Q: What does GGA-PBEsol give for K2AlBZrO6 [R3m]?
A: The computed band gap is 3.4 eV.

Q: What does GLLB-SC give for a (110) slab of chalcopyrite CuAlS2 (7.6 Å film)?
A: The computed band gap is 3.8 eV.
As measured, bulk CuAlS2 (chalcopyrite, I-42d) has a band gap of 3.49 eV.

Q: What does revPBE give for Ba2InBi [Amm2]?
A: The computed band gap is 0.0 eV.

Q: What does PW91 give for a (100)-oriented slab of KMgBi (about 7 Å thick (on the ordered crystal's own axes), with Tl for the outermost K)?
A: The computed band gap is 0.3 eV.

Task: estimate the GGA-PBE result for a (111)-oriented slab of Sn (about 8 Å thick, with Ag for the outermost Sn).
Answer: computed band gap 0.0 eV

Q: What does GGA-PBE give for the (001) surface of Al [Fm-3m] (8.1 Å film)?
A: The computed band gap is 0.0 eV.
When bulk Al (Fm-3m) is measured, the band gap is 0 eV (a metal, no gap).

Q: What does PBEsol+D3(BJ) give for a two-dimensional crystal of 14H-CdI2 (3 layers)?
A: The computed band gap is 2.4 eV.
As measured, bulk CdI2 (phase not stated) has a band gap of 3.1 eV (bulk).

Q: What does HSE give for a two-dimensional crystal of Bi3Sb3Se8S?
A: The computed band gap is 1.1 eV.

Task: estimate the PBE0@PBE result for the (100) surface of HfMoO5 [Pmn21] (7.7 Å film).
Answer: computed band gap 4.5 eV

Q: What does HSE06@PBE give for ferroelectric orthorhombic ZrO2?
A: The computed band gap is 5.9 eV.
As measured, ZrO2 (P21/c) has a band gap of 5.5 eV.

Q: What does non-SCC DFTB+LJ (tight binding) give for a two-dimensional crystal of 3R-MoS2 (2 layers)?
A: The computed band gap is 1.9 eV.

Q: What does HSE give for the (11-20) surface of SnSi3C4 [P3m1] (6.4 Å film)?
A: The computed band gap is 1.7 eV.

Task: estimate the TPSS result for B4 MgO.
Answer: computed band gap 3.5 eV
Experimentally, MgO (Fm-3m) has a band gap of 7.8 eV.

Task: estimate the PW91 result for a (001) slab of B20 NiSi [P213] (6.7 Å film).
Answer: computed band gap 0.0 eV
As measured, bulk NiSi (Pnma) has a band gap of 0 eV (a metal, no gap).

Task: estimate the HSE03 result for Zn2SnO4 [Pbam].
Answer: computed band gap 2.6 eV

Q: What does HSE06@PBE give for a two-dimensional crystal of α-GeSe (1 layer)?
A: The computed band gap is 1.6 eV.
In the lab, GeSe (Pnma) shows a band gap of 1.26 eV (nanostructure, 4 layers, diffuse reflectance).

Task: estimate the PBE+D3 result for a (110) slab of SiSe2 [I-42d] (10.0 Å film).
Answer: computed band gap 1.9 eV
In experiments on bulk SiSe2 (phase not stated), the band gap is 2.4 eV.

Task: estimate the HSE result for a two-dimensional crystal of Nb4SiTe4 [Pbam] (2 layers) (remark: doubtful: the step to a band edge, which was taken from another method's bands, may not hold here).
Answer: computed band gap 0.2 eV

Q: What does GGA-PBEsol give for CuAg2TaSe4 [P-42m]?
A: The computed band gap is 1.5 eV.

Q: What does r2SCAN+D3(BJ) give for a (100)-oriented slab of NaAlSi (about 8 Å thick, with Tl for the outermost Al)?
A: The computed band gap is 0.0 eV.

Q: What does HSE06@PBE give for a sheet of monoclinic GaTe [C2/m] (2 layers) (remark: doubtful: the k-mesh, or the interpolation on it, may be too coarse)?
A: The computed band gap is 1.5 eV.
In experiments on GaTe (C2/m), the band gap is 1.67 eV (nanostructure, 4 layers, room-temperature photoluminescence peak).

Task: estimate the DFT-LDA result for a (110) slab of Pb5S2Se3 [C2/m] (8.2 Å film).
Answer: computed band gap 1.0 eV

Q: What does r²SCAN give for GaBAl2N4 [Pm]?
A: The computed band gap is 4.3 eV.

Task: estimate the WC result for the (11-20) surface of CdPb [P-6m2] (5.1 Å film).
Answer: computed band gap 0.0 eV